DFT results

Task: estimate the HSE06@PBE result for SnSiGeO₆ (P1) (-1.5% biaxial strain in the (001) plane).
Answer: calculated direct gap Eg,dir 5.057 eV

Task: estimate the PBE0@PBE result for WCd₂ZnN₄ (Pc) (-1.5% biaxial strain in the (001) plane).
Answer: calculated direct gap Eg,dir 3.561 eV

Task: estimate the HSE06@PBE result for a sheet of As₄SSe₅.
Answer: calculated direct gap Eg,dir 1.536 eV

Task: estimate the PBE0@PBE result for LiCl (Fm-3m) (on the lattice of LiBr).
Answer: calculated direct gap Eg,dir 7.543 eV
Experiment gives unstrained LiCl (NaCl structure, Fm-3m) a band gap of 9.4 eV.

Q: What does GFN1-xTB (tight binding) give for Mo₂W₂S₃Se₅ (Cm) (+2% biaxial strain in the (100) plane)?
A: The calculated direct gap Eg,dir is 1.288 eV.

Task: estimate the GGA-PBEsol result for Cd₄SSeTe₂ (Pm) (-3% biaxial strain in the (001) plane) (remark: doubtful: the gap is so narrow that the bands may be crossed or inverted).
Answer: calculated direct gap Eg,dir 0.019 eV

Q: What does r2SCANh give for 3C-aluminum nitride?
A: The calculated direct gap Eg,dir is 5.498 eV.
Measurements on AlN (F-43m) find a smallest direct gap of 5.93 eV (film, spectroscopic ellipsometry).

Q: What does WC give for Zr₂SrBaO₆ (P4/mmm) (at 12 GPa)?
A: The calculated direct gap Eg,dir is 3.481 eV.

Task: estimate the GW (G₀W₀@PBE) result for hexagonal lithium iodide (-0.75% biaxial strain in the (0001) plane).
Answer: calculated direct gap Eg,dir 6.422 eV
In the lab, LiI (P63mc) shows an optical gap of 6.12 eV (film, exciton spectrum).

Task: estimate the GGA-PBEsol result for dolomite CaMgC2O6 (R-3) (-1.2% biaxial strain in the (0001) plane).
Answer: calculated direct gap Eg,dir 5.404 eV

Task: estimate the HSE result for Cd5ZnO6 (P-3m1).
Answer: calculated direct gap Eg,dir 1.060 eV

Q: What does HSE06@PBE give for 2H-LiNbS2 (P63/mmc) (at 2 GPa)?
A: The calculated direct gap Eg,dir is 2.043 eV.

Q: What does HSE06@PBE give for GaIn₂P₂As (Imm2)?
A: The calculated direct gap Eg,dir is 0.788 eV.

Task: estimate the PBE+D3 result for anatase-type stannic oxide (+3% uniaxial strain along [001]).
Answer: calculated direct gap Eg,dir 1.697 eV
In the lab, unstrained SnO2 (P42/mnm) shows a band gap of 3.6 eV (300 K, optical).

Task: estimate the HSE result for AlTaO4 (Pc).
Answer: calculated direct gap Eg,dir 4.983 eV

Q: What does PBEsol+D3(BJ) give for 4H-zinc sulphide?
A: The calculated direct gap Eg,dir is 1.904 eV.
Experiment gives it a band gap of 3.85 eV (4H).